Calculated properties

formula; symmetry; case; functional; bulk modulus K [GPa]; lab value
ZrTaNb4N6; P3m1; -; PET-OMat-S (machine-learned potential); 260; -
ordered Si0.5Sn0.5; P3m1; -; PET-MAD-S 1.6 (machine-learned potential); 58; -
gamma′-tetracobalt nitride; -; -; PET-OMat-S (machine-learned potential); 213; -
alpha-caesium tin iodide; Pm-3m; -; DFT (r2SCAN); 17; -
Au2O (aurous oxide); Pn-3m; -; DFT (r2SCAN); 114; -
Co5Pd3; Pm; -; SevenNet-l3i5 (machine-learned potential); 196; -
Ta (elemental tantalum); Im-3m; -; DFT-PBE; 195; bulk modulus 196 GPa (single crystal, 298 K, ultrasonic pulse superposition)
In2GaSb3; I-4m2; -; DFT-PBE; 39; -
GaAl5P5Sb; Cm; -; PET-OMat-S (machine-learned potential); 73; -
double perovskite barium yttrium niobate; -; -; PET-OMAD-S (machine-learned potential); 140; -
rock-salt rubidium fluoride; Fm-3m; -; DFT-PBE; 25; bulk modulus 26.2 GPa (NaCl structure, 298 K, adiabatic)
full-Heusler TaRu2Al; -; constrained to the MoRu2Al lattice; MACE-MPA-0 (machine-learned potential); 351; -